compound; space group; system; measured; method; computed VBM–CBM gap [eV]
titanium diselenide; Pca21; -; TiSe2 (1T, normal (undistorted) phase, P-3m1): band gap = 0.08 eV (single crystal, ARPES); HSE06 hybrid DFT; 0.67
NiC4N2H8O4; C2/m; -; -; HSEsol; 3.37
Au1 Cl6 Cu1 Rb2; I4/mmm; -; -; HSE06 hybrid DFT; 1.38
NiO2; P63mc; sheet, 2 layers; -; HSEsol; 2.80
Au1 In1 Te2(1 0 0) surface; P21; 13.7 Å thick layer; -; HSE06 hybrid DFT; 0.92
Ga2 La5(0 0 1) surface; C2/c; 4.3 Å thick layer; -; r2SCAN meta-GGA; 0.00
Se3 Sn2 Sr1(1 1 0) surface; Pmc21; 11.3 Å thick layer; -; HSE06 hybrid DFT; 1.28
PbFCl-type NdSeF(1 0 0) surface; -; 8.0 Å thick layer; -; GGA-PBEsol; 0.26
VFeSb; P63/mmc; -; -; HSE06 hybrid DFT; 0.00
Hg1 Mg1 Te2(11-20) surface; R3m; 9.2 Å thick layer; -; WC; 1.54
SrMgAgAl2; Imm2; (010) surface, 6.8 Å film; -; HSE06 hybrid DFT; 0.00
Ni; Fm-3m; (111) surface, 10.0 Å film; bulk Ni (Fm-3m): band gap = 0 eV (a metal, no gap); DFT-LDA; 0.00